Q: What does HSEsol+SOC give for Zn substituting for Cd (site 3 of 3) in PbCdS2 (P1) (1 in 6)?
A: The calculated largest energy gap near the Fermi level is 1.265 eV and the calculated gap between the highest occupied and lowest unoccupied levels is 1.265 eV.

Task: estimate the HSE06 result for Sn substituting for Fe in FeAsO4 (C2) (1 in 4).
Answer: calculated largest energy gap near the Fermi level 1.941 eV, calculated gap between the highest occupied and lowest unoccupied levels 0.241 eV, net magnetic moment of the simulation cell (spin only) 6 μ_B and highest spin magnetic moment among all atomic sites 4.177 μ_B

Task: estimate the TPSS result for Sb at the Si position in a sheet of SiTe<sub>2</sub> (silicon ditelluride) (1/8 substitution).
Answer: calculated largest energy gap near the Fermi level 0.982 eV and calculated gap between the highest occupied and lowest unoccupied levels 0.000 eV

Q: What does r²SCAN give for Ge at the N position in MgCN<sub>2</sub> (magnesium cyanamide) (R-3m) (1/32 substitution)?
A: The calculated largest energy gap near the Fermi level is 2.279 eV and the calculated gap between the highest occupied and lowest unoccupied levels is 0.000 eV.

Task: estimate the SCAN+rVV10 result for In<sub>5</sub>P<sub>2</sub>As<sub>3</sub> (Cm).
Answer: calculated largest energy gap near the Fermi level 0.240 eV and calculated gap between the highest occupied and lowest unoccupied levels 0.240 eV
Experiment gives In5P2As3 (alloy, F-43m) a band gap of 0.79 eV (film, 77 K, photoluminescence).

Q: What does HSE06 give for Ge at the Sb position in Ga<sub>2</sub>In<sub>2</sub>As<sub>3</sub>Sb (Fmm2) (1/4 substitution)?
A: The calculated largest energy gap near the Fermi level is 0.324 eV and the calculated gap between the highest occupied and lowest unoccupied levels is 0.000 eV.

Q: What does r²SCANh give for Si substituting for O (4-fold site) in perovskite YTiO3 (Pnma) (1 in 24)?
A: The calculated largest energy gap near the Fermi level is 0.591 eV, the calculated gap between the highest occupied and lowest unoccupied levels is 0.376 eV, the net magnetic moment of the simulation cell (spin only) is 6 μ_B and the highest spin magnetic moment among all atomic sites is 0.709 μ_B.
In experiments on undoped YTiO3 (Pnma), the band gap is 1.0 eV (Mott gap, approximate).

Q: What does mBJ give for Be at the Mg position in Zn<sub>3</sub>MgS<sub>4</sub> (I-42m) (1/4 substitution)?
A: The calculated largest energy gap near the Fermi level is 4.077 eV and the calculated gap between the highest occupied and lowest unoccupied levels is 4.077 eV.
When Zn0.75Mg0.25S (alloy, P63mc) is measured, the band gap is 3.95 eV (film, 300 K, optical transmission).

Q: What does HSE06 give for Al at the Cu position in chalcopyrite CuBSe<sub>2</sub> (I-42d) (1/10 substitution) (remark: doubtful: the moment doesn't fit the electron count, so bands are partly filled on this k-mesh)?
A: The calculated largest energy gap near the Fermi level is 1.600 eV, the calculated gap between the highest occupied and lowest unoccupied levels is 0.000 eV, the net magnetic moment of the simulation cell (spin only) is 1.724 μ_B and the highest spin magnetic moment among all atomic sites is 0.215 μ_B.

Task: estimate the HSE06 result for O at the S position in a sheet of Mo<sub>2</sub>SSe<sub>2</sub>Te (1/6 substitution).
Answer: calculated largest energy gap near the Fermi level 1.822 eV and calculated gap between the highest occupied and lowest unoccupied levels 1.822 eV

Q: What does HSE06 give for a neutral O interstitial in CdZn2S2Se (Cm) (36-atom cell)?
A: The calculated largest energy gap near the Fermi level is 2.444 eV and the calculated gap between the highest occupied and lowest unoccupied levels is 2.444 eV.

Task: estimate the DD-RSH-CAM result for a neutral Se-on-Te antisite defect (site 1 of 3) in Cd<sub>8</sub>SeTe<sub>7</sub> (Fmm2) (32-site supercell).
Answer: calculated largest energy gap near the Fermi level 1.457 eV and calculated gap between the highest occupied and lowest unoccupied levels 1.457 eV

Task: estimate the rSCAN result for Ge3Si2 (I41/amd).
Answer: calculated largest energy gap near the Fermi level 0.595 eV and calculated gap between the highest occupied and lowest unoccupied levels 0.595 eV
Measurements on Si0.4Ge0.6 (alloy, amorphous) find an optical gap of 1.53 eV (film, hydrogenated (about 10 at.% H), E04 gap (absorption 10^4 cm-1), photothermal deflection spectroscopy).

Task: estimate the r²SCAN result for Ga at the Zn position (site 3 of 5) in Zn<sub>5</sub>MgS<sub>5</sub>Se (Pm) (1/20 substitution) (remark: doubtful: a missing or small moment may come from starting with too little spin, or none).
Answer: calculated largest energy gap near the Fermi level 2.224 eV and calculated gap between the highest occupied and lowest unoccupied levels 0.000 eV

Q: What does TASK give for Hf at the Ga position in chalcopyrite copper gallium diselenide (25% Hf doping)?
A: The calculated largest energy gap near the Fermi level is 0.768 eV and the calculated gap between the highest occupied and lowest unoccupied levels is 0.000 eV.
Measurements on undoped CuGaSe2 (I-42d) find a band gap of 1.63 eV.

Task: estimate the HSE06 result for NiBaSe<sub>2</sub>O<sub>8</sub> (R-3).
Answer: calculated largest energy gap near the Fermi level 5.304 eV, calculated gap between the highest occupied and lowest unoccupied levels 5.304 eV and highest spin magnetic moment among all atomic sites 1.781 μ_B